Simulation summary

We ran GFN1-xTB (tight binding) on InGaAlP3 in P3m1, trigonal and found that its elastic modulus C44 is 29.09 GPa, its Poisson's ratio from the Hill-averaged bulk and shear moduli is 0.298, its empirical Vickers hardness estimate is 4.970 GPa, its polycrystalline P-wave velocity is 5.619 km s⁻¹, its v_t (polycrystal) is 3.011 km s⁻¹ and its Debye characteristic temperature from elastic data is 351.0 K.

We ran RPBE on Sn4SSe2Te in C2/m, monoclinic and found that its theoretical E_gap is 0.00 eV.

When PbSi3CGe3 in Pmm2, orthorhombic is calculated with GGA-PBEsol, the formation energy from the elements is 0.32 eV/atom.

When InSb in Immm, orthorhombic (-1.5% (100) biaxial strain) is calculated with GGA-PBEsol, the near-Fermi-level density of states (DOS, window half-width ≈ 0.2 eV) is 0.399 states/eV per atom, the average electron speed at the Fermi level is 12.51 10⁵ m/s, the E_strain is 4.740 meV per atom and the average of the two in-plane principal stresses (tension taken as positive) is -1.478 GPa.

When Ge2As2Te5 in P-3m1, trigonal ((0001)-plane biaxial strain: +1.6%, cell clamped out of plane) is calculated with HSE06@PBE, the theoretical E_gap is 0.51 eV.

When HfMoO5 in Pm, monoclinic (+1.5% (001) biaxial strain) is calculated with PW91, the m_h* (harmonic average over directions) is 2.048 m0.

We ran MS2 on FeAs in Fm-3m, cubic (remark: not the ground state) and found that its net magnetization is 1.23 μB per atom.

When In5GaAl2As6Sb2 in Pm, monoclinic is calculated with GGA-PBEsol, the average volume per atom is 27.6 Å3/atom.

We ran LDA on Mg2Zn3O5 in Imm2 (-2.25% biaxial strain in the (001) plane) (remark: doubtful) and found that its m_h* (harmonic average over directions) is 0.784 m0.

We ran r²SCAN on Ge7C5 in R3, rhombohedral and found that its average volume per atom is 13.7 Å3/atom.

When Mg3ZnS4 in C2/m, monoclinic (-2.4% (010) biaxial strain) is calculated with r²SCAN, the maximum first-shell bond length around zinc is 2.550 Å and the lattice strain perpendicular to the (010) planes is 1.516 %.

When half-Heusler YAuSn in F-43m is calculated with rev-vdW-DF2, the average volume per atom is 25.3 Å3/atom. When YAuSn (P63mc) is measured, the volume is 22.87 Å³/atom (diffraction).